## YHf$_4$Co$_5$ [P4/mmm]
r2SCAN results
E$_f$: -0.25 eV/atom

## Cu$_2$HgGeS$_4$ [Fmm2]
r2SCAN results
cell volume per atom: 19.9 Å^3/atom
expt.: Cu2HgGeS4 (I-42m): volume 19.84 Å³/atom (diffraction)

## ZrTi$_2$Pt$_3$Si$_3$ [P3m1]
HSE06 results
theoretical band gap E$_g$: 1.81 eV

## Sb2SSe2 [R3m]
RPA@r2SCAN results
E$_f$: -0.25 eV/atom

## BaLa$_2$O$_4$ [Cmcm], uniaxial strain ε = +0.75% along [100]
GW (G0W0@r2SCAN) results
theoretical min. direct gap: 3.958 eV

## Rb$_4$RuO$_4$ [C2/m]
MACE-MPA-0 (machine-learned potential) results
G$_H$: 12.87 GPa
VRH-averaged elastic modulus E: 33.09 GPa
ν$_{VRH}$: 0.285
polycrystalline P-wave velocity: 3.201 km s⁻¹
polycrystalline shear wave velocity: 1.755 km s⁻¹
elastic-constant Debye temperature T$_D$: 206.7 K

## Co$_2$Cu$_3$Al$_3$ [Pmmm]
r2SCAN results
remark: doubtful
cell volume per atom: 12.1 Å^3/atom

## Al$_2$SiO$_5$ [Pnnm], at a pressure of 16 GPa
rigid-ion Morse (force field) results
cell volume per atom: 9.7 Å^3/atom
expt.: Al2SiO5 (Pnnm) at ambient pressure: volume 10.69 Å³/atom (diffraction)

## SiO2 [P6222], +1.6% uniaxial strain along [0001]
r2SCAN results
remark: doubtful
hole eff. mass (directional harmonic avg.): 2.521 m_e

## NbW$_2$Mo$_8$ [C2/m], (010)-plane biaxial strain: -0.8%
HSE03 results
DOS near E$_F$ (about ±0.4 eV): 0.430 states/eV per atom
ΔE vs. the undeformed cell: 3.734 meV/atom
average of the two in-plane principal stresses (tension taken as positive): -4.834 GPa

## Ta$_3$Si$_4$Ge$_2$ [C2]
r2SCAN results
DOS near E$_F$ (about ±0.2 eV): 0.343 states/eV per atom

## Sr$_2$CrTaO$_6$ [I4/m]
PBEsol+U results
remark: not the ground state
largest on-site spin moment: 2.759 Bohr magnetons